crystal & symmetry & case & method & remark & result & observed \\
\hline
CuPbPF & P4/mmm & - & r2SCAN meta-GGA & - & bulk modulus K 67 GPa & - \\
AuAgO & Cmme & uniaxial strain ε = +2.4% along [100] & DFT (PBE) & - & conduction-band effective mass 0.45 m_e & - \\
MoW$_2$VS$_8$ & P3m1 & at 1 GPa & DFT (PBE) & - & net spin moment 0.1 μB per atom & - \\
trigonal barium disilicide & - & - & PET-OMat-S (machine-learned potential) & - & mean atomic volume 26 Å^3/atom & volume = 25.20 Å³/atom (diffraction) \\
HfGeSi$_2$O$_8$ & Immm & - & MACE-MPA-0 (machine-learned potential) & - & lowest optical-branch frequency at the BZ center (negative for an imaginary mode) 88.63 cm⁻¹ & - \\
Ti2Mo2SeTe7 & P3m1 & -2.4% biaxial strain in the (0001) plane, other dimensions held & rev-vdW-DF2 & - & average nearest-neighbour interatomic distance 2.707 angstrom; d$_{min}$(Mo–first shell) 2.729 angstrom; first-shell Mo bond distance (max.) 2.732 angstrom & - \\
theta-aluminium oxide & - & - & PET-OMAD-S (machine-learned potential) & without LO-TO splitting & ω$_{max}$(Γ) 812 cm⁻¹ & Al2O3 (corundum, R-3c): highest zone-centre phonon = 751 cm⁻¹ (ceramic, Raman backscattering) \\
rutile stannic oxide & - & - & MS2 & without LO-TO splitting & ω$_{max}$(Γ) 761 cm⁻¹ & highest zone-centre phonon = 779.2 cm⁻¹ (rutile, powder, Raman) \\
MgSiS$_3$ & Cm & at 1.5 GPa & r2SCAN meta-GGA & - & calculated band-gap energy 1.8 eV & - \\
rock-salt HfN & Fm-3m & - & AM05 & - & bulk modulus K 293 GPa & bulk modulus = 306 GPa (rock salt, from single-crystal elastic constants) \\
Sb$_2$S$_2$Te & I4/mmm & - & DFT (PBE) & - & calculated density 5.576 g cm⁻³; average nearest-neighbour interatomic distance 2.871 angstrom; lattice constant a 4.524 angstrom; c-axis length 12.67 angstrom; Sb-site bond length averaged over the 5 nearest neighbours 2.836 angstrom & - \\
In$_6$P$_3$As$_2$Sb & P3m1 & -1% (0001) biaxial strain & DFT (PBEsol) & - & out-of-plane strain normal to (0001) 0.619 % & - \\